DFT results

Crystal; Symmetry; System; Theory; Remark; Result; expt.
Sb2SSeTe; R3m, no. 160; 2D form, N = 2 layers; r2SCAN+D3(BJ); -; cleavage energy Ecl 0.34 J/m²; -
ZrTiO4; Pmc21; -; PBE0; -; "calculated largest energy gap near the Fermi level 5.139 eV; calculated occupied-unoccupied gap 5.139 eV"; ZrTiO4 (alloy, Pbcn): band gap 3.65 eV (diffuse reflectance at room temperature)
Hg2SeTe (11-20); R3m, no. 160; 6.7 Å thin film; PBEsol; -; VBM depth below vacuum 5.09 eV; -
CoNiAl2 (010); Pmc21, no. 26; 4.9 Å thin film; EAM (force field); -; γ_surf 2.32 J/m²; -
SrSbSe3; -; 2D form; MS2; -; VBM depth below vacuum 6.15 eV; -
InGa5Te6; Cm, no. 8; -; LDA; -; orientationally averaged effective hole mass (harmonic average) 0.223 m_e; -
AgAs2 (001); Pnnm, no. 58; 6.8 Å thin film; PET-OMAD-S (machine-learned potential); -; γ_surf 0.64 J/m²; -
Mo2S3Te; Cm, no. 8; -; LDA; doubtful: it includes the strain energy of another functional's geometry; formation energy -0.88 eV/atom; -
cubic rubidium magnesium hydride; -; -; PBEsol; -; "calculated largest energy gap near the Fermi level 2.122 eV; calculated occupied-unoccupied gap 2.122 eV"; -
SnSi3; R-3m; neutral Si vacancy (next to 1 Si and 3 Sn), 32-atom cell, Sn-rich; PBEsol; -; E_form 1.27 eV; -
SnZnSSe; R3m, no. 160; 2D form, N = 3 layers; MS2; doubtful; VBM depth below vacuum 4.93 eV; -
AgCuBr2 (11-20); R3m, no. 160; 6.3 Å thin film; PBE; -; CBM depth below vacuum 3.89 eV; -
LiBaPdH3; P63/mmc; -; PBEsol; -; formation energy -0.59 eV/atom; -
Cd2HgZn2S5; R3m, no. 160; -; r²SCAN; -; electron band mass 0.14 m_e; -
ScAlO3 (scandium aluminate); C2/m, no. 12; neutral V_Al, periodic cell with 30 atoms; PBE; -; "mean outward NN displacement Δr around the defect 0.205 Å; largest displacement of a host atom 0.313 Å"; -
α-GeSe; Pnma; -; SCAN; -; electron band mass 0.23 m_e; -
HfTiGe2Si2 (110); F222, no. 22; 6.4 Å thin film; r2SCAN+rVV10; -; WF 4.75 eV; -
Hf3ZrCN; Amm2, no. 38; -; r²SCAN; -; density of states within about 0.2 eV of the Fermi energy 0.433 states/eV per atom; -
GeCrTe3; R-3, no. 148; -; rev-vdW-DF2; -; magnetic moment per atom 0.60 Bohr magnetons per atom; net moment 0.6 μB/atom (roughly, at 2 K, by SQUID magnetometry, on a single crystal)
MgPb3O4; P4mm, no. 99; Tl_Pb (site 3 of 3), on 1 of 12 sublattice sites; rev-vdW-DF2; -; substitution energy 1.51 eV; -
In2ScAlO6; Cm, no. 8; -; PBE; -; "crystallographic density Dx 5.409 g/cm3; mean distance to the closest neighbouring atom 1.998 Å; a-axis lattice constant 11.72 Å; b 3.182 Å; lattice constant c 6.779 Å; interaxial angle β in the conventional cell 105.1 °"; -
Pb2ZrTiO6 (PZT 50/50); P4/mmm, no. 123; -; r²SCAN; -; average volume per atom 13.2 Å³/atom; -
Na4MgTe2Br2; I4/mmm, no. 139; -; PET-MAD-S 1.6 (machine-learned potential); -; "G_Hill 16.72 GPa; Hill-averaged Young's modulus 41.50 GPa; elastic stiffness c11 57.72 GPa; elastic stiffness c12 21.01 GPa; elastic stiffness c13 13.71 GPa; elastic stiffness c33 36.55 GPa"; -
Al3GaP3As; Cm, no. 8; -; r²SCAN; -; average volume per atom 21.0 Å³/atom; -
NaInS2 (11-20); R-3m, no. 166; 7.6 Å thin film; HSE06@PBE; -; VBM depth below vacuum 6.41 eV; -
RhCo; R-3m; (10-10) surface, 3.8 Å film; r²SCAN; doubtful: it includes the strain energy of another functional's geometry; γ_surf 2.37 J/m²; -
GeAsSe; -; Al_Ge (site 2 of 2) in a sheet, on 1 of 8 sublattice sites; r2SCAN+D3(BJ); -; CBM depth below vacuum 5.81 eV; -
NiSi2 (nickel disilicide); Fm-3m, no. 225; (111)-oriented surface, 12.5 Å thin film; SevenNet-0 (machine-learned potential); -; γ_surf 0.76 J/m²; -
AgMg3; P63/mmc, no. 194; -; EAM (force field); -; average volume per atom 21.1 Å³/atom; -
wurtzite indium arsenide (11-20); P63mc, no. 186; 10.7 Å thin film; r²SCAN; -; VBM depth below vacuum 5.25 eV; InAs (F-43m): ionisation energy 5.3 eV (photoemission threshold)
Al3Ga3As2P4; Cm; -; PBEsol; -; "mean bond length at the As site for 4-fold coordination 2.431 Å; mean bond length at the P site for 4-fold coordination 2.375 Å"; -
Cu2ScAlO4; P2/m, no. 10; neutral Cu_Al, periodic cell with 32 atoms; PBEsol; -; "mean outward NN displacement Δr around the defect 0.135 Å; largest displacement of a host atom 0.169 Å"; -